DFT results

- face-centered cubic Pb: GGA-PBE volume 31.8 Å3/atom [experimental value: volume 30.33 Å³/atom (diffraction)]
- ZrAl₂BaO₆ (P4/mmm, No. 123): MACE-MPA-0 (machine-learned potential) compression modulus 175 GPa
- CaO: GGA-PBE second-order elastic constant C44 74.96 GPa [experimental value: C44 83 GPa]
- SbNbP₂I₂ (P-6m2, No. 187): DFT-LDA E_f -0.05 eV per atom
- pyrite-type NiSe2 (Pa-3), on the lattice of CuSe2: DFT-LDA average DOS within approximately ±0.4 eV of the Fermi level 0.668 states/eV per atom
- MgZnO2 (R-3m), -2% uniaxial strain along [0001]: rigid-ion Morse (force field) strain energy 3.260 meV/atom, uniaxial normal stress (compression negative) -5.553 GPa
- AlYN₂ (P3m1, No. 156): GGA-PBE conduction-band effective mass 0.24 m_e
- TiSrO₃ (P4mm, No. 99): revPBE+U wavenumber of the lowest-lying optical phonon at the Brillouin zone centre (negative if imaginary) 31.47 cm⁻¹, average high-frequency dielectric constant 5.550, long-wavelength refractive index n_∞ averaged over polarisation directions 2.356, birefringence (n_e − n_o) -0.034 [experimental value: TiSrO3 (Pm-3m): electronic permittivity 6.1 (refractive index squared), refractive index 2.49 (average index, visible); TiSrO3 (phase not stated): size of the birefringence 0.001 (single crystal, 99% 18O-substituted, ferroelectric, approximate low-temperature maximum, zero field, rotating analyzer)]
- Y3In2Al2GaN8 (Cm), +2.4% uniaxial strain along [100]: r²SCAN (remark: doubtful) orientationally averaged effective hole mass (harmonic average) 0.703 m_e
- NbFeBa₂O₆ (P4/mmm, No. 123): CHGNet 0.3.0 (machine-learned potential) (remark: without LO-TO splitting) maximum zone-center phonon frequency (no LO-TO splitting) 644 cm⁻¹
- SnZnPd₂La₂ (Pc, No. 7): GGA-PBEsol a-axis lattice constant 5.947 Å, cell parameter along the b axis 5.868 Å, unit-cell parameter c 8.601 Å, density 8.189 g/cm3, average nearest-neighbor distance 2.712 Å, β (conventional cell) 114.3 °
- ordered W₀.₅Mo₀.₅S₂ (P-6m2, No. 187): optB88-vdW E_f -1.10 eV per atom
- HgGa (P2₁3, No. 198): GGA-PBE volume 23.3 Å3/atom
- Al₆As₅Sb (Cm, No. 8): PET-OMat-S (machine-learned potential) E_f -0.41 eV per atom
- HfGeO₄ (I4₁md, No. 109): MACE-MPA-0 (machine-learned potential) (remark: without LO-TO splitting) maximum zone-center phonon frequency (no LO-TO splitting) 798 cm⁻¹
- TiZrN2 (P4/mmm), at 8 GPa: PET-MAD-S 1.6 (machine-learned potential) volume 10.7 Å3/atom
- WTa₂C₃ (P-3m1, No. 164): GGA-PBEsol volume 10.7 Å3/atom
- Li2TaNbO6 (R3), +1.5% uniaxial strain along [1-100]: GGA-PBEsol computed E_g^dir 3.453 eV
- WC-type NbN (P-6m2), -4.5% biaxial strain in the (0001) plane, other dimensions held: r²SCAN average DOS within approximately ±0.2 eV of the Fermi level 0.080 states/eV per atom, strain energy 126.2 meV/atom, mean in-plane normal stress in the tension-positive convention -45.30 GPa
- Cr₂BiYO₆ (R3, No. 146), keeping the BiSbCr₂O₆ lattice: r²SCAN net magnetic moment μ 0.60 μB/atom
- ordered InTe₀.₅Se₀.₅ (R3m, No. 160): PBE+D3(BJ) shear modulus (VRH average) 15.04 GPa, VRH-averaged elastic modulus E 37.91 GPa, second-order elastic constant C11 58.59 GPa, second-order elastic constant C12 18.34 GPa, second-order elastic constant C13 13.72 GPa, second-order elastic constant C33 36.38 GPa
- Ni₃PtCo₃Fe (P-4m2, No. 115): BLYP net magnetic moment μ 1.28 μB/atom
- AlGa₄InN₆ (Cm, No. 8): GFN1-xTB (tight binding) shear modulus (VRH average) 45.54 GPa, VRH-averaged elastic modulus E 117.6 GPa, ν (Hill average) 0.291, theoretical Vickers hardness (H_v, empirical model) 6.876 GPa, longitudinal acoustic velocity (polycrystalline average) 5.463 km s⁻¹, transverse wave speed c_T in a polycrystalline solid 2.966 km s⁻¹
- BiPO₄ (I4₁/amd, No. 141): GGA-PBE wavenumber of the lowest-lying optical phonon at the Brillouin zone centre (negative if imaginary) 74.51 cm⁻¹
- TaZrC₂ (R-3m, No. 166), shear strain of +4.5% between the [1-100] and [0001] directions: revPBE computed band-gap energy 0.00 eV
- NiFeMn (I4mm, No. 107), uniaxially strained by +1.5% along [001]: PET-OMat-S (machine-learned potential) (remark: not the ground state) volume 11.4 Å3/atom
- W₄Ti₃ (Fmmm, No. 69), uniaxially strained by +0.8% along [001]: GGA-PBEsol computed band-gap energy 0.00 eV
- Au₂Sb (P4/nmm, No. 129), keeping the Cu₂Sb lattice: GGA-PBE average nearest-neighbor distance 2.548 Å, Au-site bond distance averaged over the first neighbor shell 2.764 Å
- LaLuF6 (P2/m): GGA-PBE computed E_g^dir 6.473 eV
- Ni₂CoFe (R-3m, No. 166): GGA-PBEsol volume 10.6 Å3/atom
- BaB₂ZrO₆ (R-3, No. 148), under biaxial strain of +2% in the (0001) plane: r²SCAN conduction-band effective mass 1.08 m_e
- MnBe₁₂ (I4/mmm, No. 139): GGA-PBEsol average DOS within approximately ±0.4 eV of the Fermi level 0.194 states/eV per atom, spin polarisation in the vicinity of the Fermi level -19.31 %, maximum local spin moment 1.586 μB